{"compound": "RuPtAl", "space_group": "Cmcm", "method": "LDA", "remark": "doubtful: it includes the strain energy of another functional's geometry", "ΔH_f [eV/atom]": -0.44}
{"compound": "Ge4SnSTe4", "space_group": "R-3m", "method": "PBEsol", "ΔH_f [eV/atom]": -0.14}
{"compound": "URuSb2", "space_group": "P4/nmm", "method": "HSE06", "electronic DOS in a window of about ±0.2 eV centered on the Fermi energy [states/eV per atom]": 0.438, "electron spin polarization in an energy window around E_F [%]": 15.76, "largest on-site spin moment [Bohr magnetons]": 2.144}
{"compound": "BaCa2NP", "space_group": "P4/mmm", "method": "PBEsol+D3(BJ)", "ΔH_f [eV/atom]": -0.99}
{"compound": "OsTe2Br12", "space_group": "C2/m", "method": "r2SCAN+rVV10", "ΔH_f [eV/atom]": -0.57}
{"compound": "zinc-blende mercury sulfide", "system": "-3.6% [111] uniaxial strain, lateral dimensions fixed", "measured": "HgS (F-43m): optical gap = 0.54 eV (film, absorption edge from transmission and reflection)", "method": "LDA", "computed band-gap energy [eV]": 0.00}
{"compound": "YCo2Ge2", "space_group": "I4/mmm", "method": "PBEsol+U", "atomic volume [Å³/atom]": 15.2}
{"compound": "C4N5S3", "space_group": "P-1", "system": "under 2 GPa pressure", "method": "r2SCAN+D3(BJ)", "longest N bond length in the first coordination shell [angstrom]": 1.623, "volumetric strain [%]": -8.577}
{"compound": "Cd4HgS4Te", "space_group": "Imm2", "method": "r2SCAN", "compression modulus [GPa]": 55}
{"compound": "FePd4Ni4", "space_group": "C2/m", "system": "biaxially strained by +2% in the (100) plane", "method": "PBEsol", "atomic volume [Å³/atom]": 12.8}
{"compound": "Cu3Au-type MnPt3", "measured": "ordered moment = 3.64 μB (Cu3Au type, for Mn)", "method": "PBEsol", "elastic modulus C12 [GPa]": 201.0, "elastic modulus C44 [GPa]": 130.5, "largest on-site spin moment [Bohr magnetons]": 3.683, "VRH Poisson's ratio": 0.317, "longitudinal wave speed c_L in a polycrystal [km s⁻¹]": 4.617, "polycrystalline transverse sound velocity [km s⁻¹]": 2.389}
{"compound": "Mn5CoNi", "space_group": "R3m", "system": "+2% biaxial strain in the (0001) plane", "method": "MEAM (force field)", "atomic volume [Å³/atom]": 12.3}
{"compound": "Zr3IrCoNiAl3", "space_group": "P-62m", "method": "HSE06", "electronic DOS in a window of about ±0.4 eV centered on the Fermi energy [states/eV per atom]": 0.316}
{"compound": "SbGaF6", "space_group": "R-3", "method": "MN15-L", "computed minimum direct band gap [eV]": 4.344}
{"compound": "VCu2Ge", "space_group": "I4/mmm", "system": "+2% [110] uniaxial strain, lateral dimensions fixed", "method": "MS-PBEl", "electronic DOS in a window of about ±0.2 eV centered on the Fermi energy [states/eV per atom]": 0.818, "average v_F [10⁵ m/s]": 3.653}
{"compound": "V2PtPdGa2", "space_group": "P-6m2", "method": "SevenNet-l3i5 (machine-learned potential)", "remark": "not the ground state", "atomic volume [Å³/atom]": 14.6}